Within HSE06, CaPd$_2$Ag$_4$ in I4/mmm is found to have an elastic modulus C$_{33}$ of 153.8 GPa, an elastic modulus C$_{44}$ of 22.79 GPa, a ν (Hill average) of 0.359, a polycrystalline longitudinal sound velocity of 3.788 km/s, a transverse sound velocity v$_t$ of the polycrystalline aggregate of 1.776 km/s and a Debye temperature from elastic constants of 223.4 K.
Li$_5$Ag in P$\bar{6}$2m was studied in HSE06, where its elastic modulus C$_{33}$ equals 41.36 GPa, its elastic modulus C$_{44}$ equals 5.90 GPa, its ν (Hill average) equals 0.351, its polycrystalline longitudinal sound velocity equals 3.635 km/s, its transverse sound velocity v$_t$ of the polycrystalline aggregate equals 1.741 km/s and its Debye temperature from elastic constants equals 222.1 K.
CaAlF$_6$ in Fm$\bar{3}$m (uniaxial [111] strain of -0.75%) was studied in HSE06 (remark: doubtful: the cells may be in different spin or electronic states, so their differences needn't come from the stated change), where its minimum optical phonon frequency ω$_{min}$ at the Γ point (imaginary modes negative) equals 41.74 cm^-1.
NaCl in P6$_3$/mmc was studied in PET-OMat-S (machine-learned potential), where its volume equals 28.0 Å³ per atom. Experiment gives NaCl (Fm-3m) a volume of 22.43 Å³/atom (298 K, diffraction).
Within r2SCAN, Nb$_4$VCrC$_2$N$_4$ in Cm (+3% (100) biaxial strain, out-of-plane dimension fixed) is found to have a minimum optical phonon frequency ω$_{min}$ at the Γ point (imaginary modes negative) of 155.5 cm^-1.
CaWO$_4$ in P2/c was studied in r2SCAN (remark: without LO-TO splitting), where its maximum zone-center phonon frequency (no LO-TO splitting) equals 911 cm^-1. When CaWO4 (scheelite, I41/a) is measured, the highest zone-centre phonon is 912 cm⁻¹ (single crystal, Raman, Ag mode).
Within CHGNet 0.3.0 (machine-learned potential), CoPdAgIn in Pmmm (remark: doubtful: it relaxed to a cell whose proportions differ from the given one's by over 8%) is found to have a volume of 16.2 Å³ per atom.
MgTiRuIr in F$\bar{4}$3m (under biaxial strain of +1% in the (111) plane) was studied in PET-MAD-S 1.6 (machine-learned potential), where its volume equals 14.7 Å³ per atom.
Ti$_2$MoAu in P4/mmm was studied in PBEsol, where its bulk elastic modulus equals 175 GPa.
SrAlF6 in Fm-3m (+1.2% biaxial strain in the (001) plane) was studied in PET-MAD-S 1.6 (machine-learned potential) (remark: without LO-TO splitting), where its maximum zone-center phonon frequency (no LO-TO splitting) equals 603 cm^-1.
TiV$_5$Sn$_2$ in P$\bar{4}$m2 was studied in PET-OMat-S (machine-learned potential) (remark: without LO-TO splitting), where its maximum zone-center phonon frequency (no LO-TO splitting) equals 278 cm^-1.
Within r2SCAN+rVV10, PbBi$_2$O$_4$ in R$\bar{3}$m is found to have a conduction-band effective mass of 1.07 m₀.